Calculated properties

compound & symmetry & system & experiment & method & remark & result \\
\hline
delafossite CuRhO$_2$ & R$\bar{3}$m, No. 166 & -0.8% uniaxial strain along [1-100] & - & PBEsol & doubtful & m$_h$* (harmonic average over directions) 1.905 m₀ \\
Ge$_2$BiGaS$_5$ & P3m1, No. 156 & - & - & rev-vdW-DF2 & - & m$_h$* (harmonic average over directions) 0.505 m₀ \\
HgZnTe$_2$ & R3m, No. 160 & +2% biaxial strain in the (0001) plane & - & Stillinger-Weber (force field) & without LO-TO splitting & highest-frequency Γ mode without LO–TO splitting 261 1/cm \\
Cd (cadmium) & I4/mmm, No. 139 & - & Cd (P63/mmc): volume 21.59 Å³/atom (diffraction) & optB88-vdW & - & volume 23.6 Å³/atom \\
TaIrO$_4$ & P2$_1$/c, No. 14 & - & - & RPBE & - & lowest zone-centre optic mode frequency (negative when imaginary) -120.2 1/cm \\
zincblende zinc sulfide & F$\bar{4}$3m, No. 216 & - & volume 20.51 Å³/atom (diffraction) & PBE & - & volume 20.1 Å³/atom \\
MnCoNi2 & Pmmm & -1% uniaxial strain along [100] & - & MEAM (force field) & - & volume 11.3 Å³/atom \\
Au$_4$InGe & P$\bar{6}$m2, No. 187 & on the lattice of Cu4InGe & - & PBE & - & D(E) averaged from about 0.2 eV below to about 0.2 eV above E$_F$ 0.361 states/eV per atom \\
Cr4S3OBr4 & - & sheet, +1% biaxial strain in its plane & - & LDA & doubtful & conduction band minimum below the vacuum level 5.52 eV \\
BaSrIrO$_4$ & I4mm, No. 107 & - & - & PW91 & - & D(E) averaged from about 0.2 eV below to about 0.2 eV above E$_F$ 0.531 states/eV per atom \\
AlVO$_4$ (aluminum vanadate) & P6$_3$mc, No. 186 & on the lattice of AlPO4 & - & PBE & - & average distance from each atom to its closest neighbor 1.635 Å; mean distance d$_{avg}$ of the 4 nearest atoms from the V site 1.633 Å \\
A-type gadolinium oxide & - & - & Gd2O3 (phase not stated): formation enthalpy -1816 kJ/mol (from heat of combustion of Gd metal, per Gd atom) & r2SCAN & - & formation energy per atom -3.69 eV/atom \\
Cd$_3$SSe$_2$ & Imm2, No. 44 & - & - & PET-MAD-S 1.6 (machine-learned potential) & - & formation energy per atom -0.78 eV/atom \\
CdZn$_3$O$_4$ & P$\bar{4}$3m, No. 215 & - & - & PBEsol & - & lowest zone-centre optic mode frequency (negative when imaginary) 95.50 1/cm \\
Ca3CTe & Pm-3m & -0.75% uniaxial strain along [001] & - & PET-MAD-S 1.6 (machine-learned potential) & - & E$_{strained}$ − E$_{unstrained}$ 0.460 meV per atom; uniaxial stress (tension positive) -0.798 GPa \\
Mg$_6$ZnO$_7$ & R$\bar{3}$m, No. 166 & +1% biaxial strain in the (11-20) plane & - & PBE & - & electron effective mass m* 0.41 m₀ \\
SnSi$_4$C$_5$ & R3m, No. 160 & - & - & PBE0+D3(BJ)-ATM & - & calculated minimum direct band gap 4.315 eV \\
Ba$_3$AsBi & P6$_3$/mmc, No. 194 & - & - & PBE & - & formation energy per atom -0.83 eV/atom \\
wurtzite HgS & P63mc & - & HgS (P3121): highest zone-centre phonon 342 cm⁻¹ (Raman and infrared spectroscopy) & PBE+D3(BJ) & without LO-TO splitting & highest-frequency Γ mode without LO–TO splitting 282 1/cm \\
ilmenite-type manganese metagermanate & - & at 15 GPa & MnGeO3 (Pbca) at ambient pressure: volume 12.20 Å³/atom (diffraction) & r2SCAN & - & volume 9.7 Å³/atom \\
ZrTiSn$_2$S$_8$ & - & free-standing 2D crystal, +3% biaxial strain in its plane & - & HSE06 & - & ionization potential (IP) 7.31 eV \\
Sc$_2$PtPd & Fm$\bar{3}$m, No. 225 & - & - & PBE & - & D(E) averaged from about 0.2 eV below to about 0.2 eV above E$_F$ 0.681 states/eV per atom; ⟨v$_F$⟩ 5.617 10⁵ m/s \\
GaAl5N3P3 & P3m1 & - & - & MACE-MPA-0 (machine-learned potential) & - & elastic stiffness constant C$_{44}$ 55.22 GPa; Poisson's ratio (Voigt–Reuss–Hill average) 0.306; empirically predicted hardness H$_V$ 7.864 GPa; polycrystalline longitudinal sound velocity 7.751 km/s; polycrystalline shear wave velocity 4.100 km/s; θ$_D$^el 551.2 K \\
AlB$_3$N$_4$ & C2/m, No. 12 & +1% biaxial strain in the (001) plane, other dimensions held & - & rVV10 & - & average distance from each atom to its closest neighbor 1.509 Å; d$_{min}$(N–first shell) 1.452 Å; largest N–ligand distance in the first coordination shell 1.579 Å \\
Ni$_2$AsSb & P$\bar{6}$m2, No. 187 & +1.5% uniaxial strain along [11-20] & - & PBE & - & volume 16.5 Å³/atom \\
LiScHfZrO6 & I-4 & - & - & SevenNet-l3i5 (machine-learned potential) & without LO-TO splitting & highest-frequency Γ mode without LO–TO splitting 821 1/cm \\
ZnSe (zinc selenide) & P4/nmm, No. 129 & -1.5% biaxial strain in the (001) plane & unstrained ZnSe (cubic, F-43m): density 5.26 g/cm³ & PBE+D3(BJ) & - & lattice parameter a 4.011 Å; unit-cell edge length c 5.312 Å; volumetric mass density 5.609 g/cm3; average distance from each atom to its closest neighbor 2.511 Å; d$_{min}$(Zn–first shell) 2.511 Å; largest Zn–ligand distance in the first coordination shell 2.511 Å \\
Li$_2$TiSiO$_5$ (lithium titanium silicate) & P4/nmm, No. 129 & +1.5% biaxial strain in the (001) plane, other dimensions held & - & r2SCAN & - & calculated bandgap energy 3.74 eV \\
Cu$_3$Se$_2$Te & P3m1, No. 156 & +1% biaxial strain in the (0001) plane & - & PBE & - & D(E) averaged from about 0.4 eV below to about 0.4 eV above E$_F$ 0.356 states/eV per atom \\
Li2NbBiO6 & R3 & - & - & MACE-MPA-0 (machine-learned potential) & without LO-TO splitting & highest-frequency Γ mode without LO–TO splitting 675 1/cm \\
Bi$_2$Sb$_2$P$_3$Br$_3$ & Cm, No. 8 & - & - & PBEsol & - & formation energy per atom -0.01 eV/atom \\
Mg$_4$SnSiO$_8$ & F$\bar{4}$3m, No. 216 & +3% biaxial strain in the (001) plane & - & rigid-ion Morse (force field) & - & volume 11.1 Å³/atom \\